{"compound": "monoclinic Cu2GeS3", "space_group": "Cc", "system": "interstitial Ge, in the growth that favours it most", "method": "r2SCAN with HSE06 band edges", "remark": "further charges may be stable", "formation energy E_f of the defect with charge 0 for a Fermi level at the top of the valence band [eV]": 3.15}
{"compound": "olivine-type Mg2S4Sn", "system": "Sn-site Cr (Cr_Sn)", "method": "r2SCAN with HSE06 band edges", "(2+/+) CTL above the VBM [eV]": 0.49, "(2+/+) CTL below the CBM [eV]": 2.76, "(+/0) CTL above the VBM [eV]": 0.69, "donor ionization energy (+/0) [eV]": 2.55, "acceptor ionization energy (0/−) [eV]": 2.01, "(0/−) CTL below the CBM [eV]": 1.23}
{"compound": "zinc-blende InP", "space_group": "F-43m", "system": "P on In's site next to a vacancy of In", "method": "hybrid DFT (HSE06)", "remark": "P_In–v_In(+1) can rearrange into a lower defect; P_In–v_In can rearrange into a lower defect; another spin is within 0.1 eV", "net magnetic moment of the defect with charge +1 [μ_B]": 0}
{"compound": "Ge4TeSe3", "space_group": "R3m", "system": "interstitial H, in the growth that favours it most", "method": "r2SCAN+rVV10 with HSE06 band edges", "remark": "further charges may be stable", "formation energy E_f of the defect with charge +1 for a Fermi level at the top of the valence band [eV]": 1.48, "formation energy E_f of the defect with charge -1 for a Fermi level at the top of the valence band [eV]": 1.66}
{"compound": "Ge2STe(10-1)", "space_group": "P21/m", "system": "Ge-terminated, with Te beneath, from the bulk band edges", "method": "DFT (r2SCAN)", "VBM depth below vacuum [eV]": 4.53}
{"compound": "Heusler Rh2MnGe", "space_group": "Fm-3m", "system": "neutral Mn vacancy, Mn-rich", "method": "DFT (r2SCAN)", "ΔEf [eV]": 0.85}
{"compound": "ZnBeGe2N4", "space_group": "I-4", "system": "C on N's site", "method": "hybrid DFT (HSE06)", "(+/0) CTL above the VBM [eV]": 0.02, "donor ionization energy (+/0) [eV]": 3.80, "acceptor ionization energy (0/−) [eV]": 1.48, "(0/−) CTL below the CBM [eV]": 2.34}
{"compound": "Mg4W2O9", "space_group": "C2/c", "system": "(100) surface, ending in Mg2O over 2 O and W2O2", "method": "r2SCAN+U", "surface formation energy [J m-2]": 1.27}
{"compound": "1T-lithium vanadium disulfide", "method": "DFT (r2SCAN)", "average volume per atom [A^3/atom]": 15.8, "measured": "volume = 15.19 Å³/atom (diffraction)"}
{"compound": "rhombohedral lanthanum gallium oxide(11-20)", "system": "terminated by 2 O, with O beneath", "method": "DFT (r2SCAN)", "surface formation energy [J m-2]": 1.25}
{"compound": "AlCTi2 MAX phase", "space_group": "P63/mmc", "system": "dilute C-site O (O_C)", "method": "DFT (r2SCAN)", "remark": "with a chemical potential of -2.12 eV for the replaced atom", "solution energy relative to the elemental solute [eV]": -5.82}
{"compound": "D022 VPt3", "space_group": "I4/mmm", "system": "(112) surface, ending in VPt3 over VPt3", "method": "DFT (r2SCAN)", "surface formation energy [J m-2]": 1.90}
{"compound": "Mg3ZnSe4", "space_group": "P-43m", "system": "Al on Mg's site, in the growth that favours it most", "method": "r2SCAN+rVV10 with HSE06 band edges", "E_form (EF at midgap) [eV]": -0.46}
{"compound": "MnO7Si2Sr2 melilite(110)", "system": "Sr-terminated, with 2 O beneath, from the bulk band edges", "method": "hybrid DFT (HSE06)", "E_vac − E_CBM [eV]": 0.51}
{"compound": "BiGa2S4(110)", "space_group": "P4/nnc", "system": "terminated by a half layer of Bi, with S beneath", "method": "DFT (r2SCAN)", "displacement of surface bismuth atoms away from the middle of the slab [Å]": -0.45}
{"compound": "GaLaTe2", "space_group": "P21/m", "system": "Te-site O (O_Te), 2e site (0.7, 0.25, 0.42)", "method": "hybrid DFT (HSE06)", "remark": "further charges may be stable", "(2+/0) CTL above the VBM [eV]": 0.05, "(2+/0) CTL below the CBM [eV]": 1.47, "(0/2−) CTL above the VBM [eV]": 1.28, "(0/2−) CTL below the CBM [eV]": 0.24}
{"compound": "M'-type lutetium orthotantalate", "system": "O interstitial (O_i)", "method": "r2SCAN with HSE06 band edges", "(2+/+) CTL above the VBM [eV]": 0.54, "(2+/+) CTL below the CBM [eV]": 5.21, "(+/0) CTL above the VBM [eV]": 0.97, "donor ionization energy (+/0) [eV]": 4.78, "(0/2−) CTL above the VBM [eV]": 2.58, "(0/2−) CTL below the CBM [eV]": 3.17}
{"compound": "YAuGeTe3", "space_group": "Cmcm", "method": "hybrid DFT (HSE06)", "calculated monolayer bandgap Eg [eV]": 0.31}
{"compound": "tetragonal lanthanum orthovanadate", "system": "O-site N (N_O)", "method": "r2SCAN with HSE06 band edges", "(+/0) CTL above the VBM [eV]": 1.33, "donor ionization energy (+/0) [eV]": 3.25, "acceptor ionization energy (0/−) [eV]": 2.30, "(0/−) CTL below the CBM [eV]": 2.28}
{"compound": "BBa3O3P", "space_group": "P63/mmc", "system": "B vacancy (V_B)", "method": "r2SCAN with HSE06 band edges", "remark": "further charges may be stable", "(2−/3−) CTL above the VBM [eV]": 1.02, "(2−/3−) CTL below the CBM [eV]": 1.25}
{"compound": "hafnium zirconate", "space_group": "Pc", "system": "La-vacancy pair (La_Hf–V_O), ordered mixed crystal", "method": "hybrid DFT (HSE06)", "pairing energy for La_Hf (q = 0) + V_O (q = +2) -> (La_Hf–V_O) (q = +2) (> 0 is attractive) [eV]": 0.90, "pairing energy for La_Hf (q = -1) + V_O (q = +2) -> (La_Hf–V_O) (q = +1) (> 0 is attractive) [eV]": 1.17, "pairing energy for La_Hf (q = -1) + V_O (q = +1) -> (La_Hf–V_O) (q = 0) (> 0 is attractive) [eV]": 1.00, "pairing energy for La_Hf (q = -1) + V_O (q = 0) -> (La_Hf–V_O) (q = -1) (> 0 is attractive) [eV]": 0.33, "pairing energy for La_Hf (q = -1) + V_O (q = -1) -> (La_Hf–V_O) (q = -2) (> 0 is attractive) [eV]": 0.25, "pairing energy for La_Hf (q = -1) + V_O (q = -2) -> (La_Hf–V_O) (q = -3) (> 0 is attractive) [eV]": 0.33}
{"compound": "MgO4Te(001)", "space_group": "P2/c", "system": "O-terminated, with O and MgTe beneath, from the bulk band edges", "method": "DFT (r2SCAN)", "VBM depth below vacuum [eV]": 8.02}
{"compound": "AgBaSe3Y", "space_group": "Cmcm", "system": "Ba on the Ag site (Ba_Ag)", "method": "r2SCAN+rVV10 with HSE06 band edges", "(+/0) CTL above the VBM [eV]": 2.03, "donor ionization energy (+/0) [eV]": 0.04}
{"compound": "FeMnSi2(100)", "space_group": "P21", "system": "FeSi-terminated, with Si beneath", "method": "DFT (r2SCAN)", "displacement of surface silicon atoms away from the middle of the slab [Å]": 0.05, "displacement of surface iron atoms away from the middle of the slab [Å]": -0.14}